WC gives a Sb dopant on a Sn site (Sb_Sn) (site 2 of 2) in PbSn₄Te₅ [I4/mmm, No. 139] (25% Sb-doped) a computed highest occupied to lowest unoccupied eigenvalue gap of 0.000 eV.
GGA-PBEsol gives a neutral Te vacancy defect (Vac_Te) (site 3 of 5) in Hg₄ZnTe₅ [Cm, No. 8] (supercell size: 30 atoms) an avg. 1NN radial relaxation around the defect (+ outward, − inward) of -0.188 Å and a largest atomic shift in the host crystal of 2.369 Å.
GGA-PBEsol predicts that the (0001) facet of Nb₃Te₄ [P6₃/m, No. 176] (film thickness 9.0 Å) has a workfunction of 4.43 eV.
PET-OMAD-S (machine-learned potential) gives the (11-20) surface of Ga2NAs [P3m1] (3.6 Å film) a surface energy σ of 0.16 J m⁻².
GGA-PBE predicts that the (001) facet of CrB-type calcium monosilicide (film thickness 9.7 Å) has a workfunction of 3.41 eV.
RPBE gives the (001) facet of B20 AuBe (film thickness 7.0 Å) (remark: doubtful: it includes the strain energy of another functional's geometry) a surface energy σ of 1.16 J m⁻².
GGA-PBE predicts that Mg₃SeTe₂ [P6₃mc, No. 186] has an a-axis length of 4.488 Å, a c-axis lattice parameter of 21.87 Å, a theoretical density of 3.543 g cm⁻³, an average nearest-neighbor distance of 2.701 Å and a separation of the closest pair of atoms of 2.592 Å.
GGA-PBE gives InAl₂GaO₆ [R3, No. 146] a heat of formation of -2.28 eV atom⁻¹.
HSE06+D3(BJ)-ATM predicts that a Si dopant on a N site (Si_N) in B1 indium nitride (substitution level 1/16) (remark: doubtful) has a M_tot per cell of 0.250 Bohr magnetons and a largest single-site spin moment (m_max) of 0.035 Bohr magnetons.
r²SCAN predicts that InGaAlAs3 [Pm] has an In–neighbour distance averaged over the 4 closest atoms of 2.610 Å and a Ga–neighbour distance averaged over the 4 closest atoms of 2.477 Å.
Tersoff (force field) gives the (101̄1) facet of C₄Si [R3̄m, No. 166] (film thickness 9.5 Å) a surface energy σ of 1.77 J m⁻².
LAK gives Mo substituting for Fe in bcc Fe [Im-3m] (1 in 32) (remark: doubtful: it includes the strain energy of another functional's geometry) a ΔE_sub of 0.78 eV.
GGA-PBEsol gives a Sb dopant on a Si site (Sb_Si) (site 3 of 5) in silicon carbide [P3m1, No. 156] (substitution level 1/20) (remark: doubtful: it includes the strain energy of another functional's geometry) a ΔE_sub of 4.44 eV.
r²SCAN predicts that Hf₂NiPtGe₂ [P4̄m2, No. 115] has a mean atomic volume of 17.9 A^3/atom.
PBE+D3(BJ) gives Ta₂PdS₆ [C2/m, No. 12] a mean density of states in a window of roughly ±0.4 eV centred on E_F of 0.139 states/eV per atom.
DFT-LDA predicts that a neutral Sb vacancy defect (Vac_Sb) in B₂AsSb [R3m, No. 160] (supercell size: 28 atoms) has a computed widest DOS gap near the Fermi level E_F of 0.958 eV and a computed highest occupied to lowest unoccupied eigenvalue gap of 0.000 eV.
Experimentally, the (110) surface of CdTe (F-43m) has an ionisation energy of 5.78 eV ((110) face). HSE06@PBE gives the (110) facet of cadmium telluride (film thickness 11.5 Å) an ionization potential of 5.64 eV.
GGA-PBEsol gives the (010) facet of WMo₄C₅ [Amm2, No. 38] (film thickness 7.2 Å) an average nearest-neighbor distance of 2.104 Å, a film thickness (nucleus to nucleus) of 5.596 Å and a separation of the closest pair of atoms of 2.022 Å.
MACE-MPA-0 (machine-learned potential) predicts that the (112̄0) facet of GeSi₂C₂Sn [P3m1, No. 156] (film thickness 3.5 Å) has a surface energy σ of 0.70 J m⁻².
r²SCAN predicts that the (110) facet of B2 nickel monoaluminide (film thickness 8.2 Å) has a mean density of states in a window of roughly ±0.2 eV centred on E_F of 0.488 states/eV per atom.
GGA-PBE gives a neutral Si vacancy (site 3 of 6) in Si6CGe5 [P3m1] (36-atom cell) a mean density of states in a window of roughly ±0.4 eV centred on E_F of 0.197 states/eV per atom.
GGA-PBEsol gives a Ga dopant on a Be site (Ga_Be) in NaBeSb [P6₃/mmc, No. 194] (doped at 1 in 8, biaxially strained by -1.6% in the (0001) plane) (remark: doubtful) a computed widest DOS gap near the Fermi level E_F of 0.429 eV.
PBE+D3(BJ) predicts that Ge substituting for Ga in β-GaSe [P63/mmc] (under -0.8% of biaxial strain in the (0001) plane, 1 in 16) has an a-axis length of 3.737 Å, a c-axis lattice parameter of 16.14 Å, an average distance from the dopant site to its 4 nearest neighbors of 2.537 Å and a change in cell volume per atom of -0.113 %.
MACE-MPA-0 (machine-learned potential) predicts that NiAl₄ [R3̄m, No. 166] has a heat of formation of -0.18 eV atom⁻¹.